DFT results

Formula & Space group & Case & Functional & Remark & Result & measured \\
\hline
TiSi$_5$N$_8$ & I$\bar{4}$ & - & PBEsol & - & average volume per atom 10 Å³/atom & - \\
YCd$_4$PO$_4$ & P4/mmm & biaxially strained by +1.6% in the (001) plane & LDA & doubtful: the k-mesh, or the interpolation on it, may be too coarse & DOS(E$_F$) 0.013 states/eV per atom & - \\
HgF (mercury fluoride) & I4/mmm & - & r2SCAN+D3(BJ) & - & average volume per atom 18 Å³/atom & volume 18.25 Å³/atom (diffraction) \\
KNi$_2$Se$_2$ (potassium nickel selenide) & I4/mmm & (001)-plane biaxial strain: +2.4%, cell clamped out of plane & PBEsol & - & average nearest-neighbor distance 2.568 Å; min. Se–1NN distance 2.360 Å; longest Se bond length in the first coordination shell 2.360 Å & - \\
Ge3Si2 & R3m & +1.5% biaxial strain in the (100) plane & SevenNet-l3i5 (machine-learned potential) & - & strain energy E$_s$ 4.251 meV/atom; mean in-plane stress σ$_∥$ (positive = tensile) 1.996 GPa & - \\
BVCGe & R3m & - & r2SCAN+rVV10 & - & calculated energy band gap 0.0 eV & - \\
SnSiGe2 & P3m1 & -0.8% biaxial strain in the (0001) plane & LDA & - & average volume per atom 24 Å³/atom & - \\
ScInN2 & P4/mmm & - & LDA & - & calculated energy band gap 0.6 eV & - \\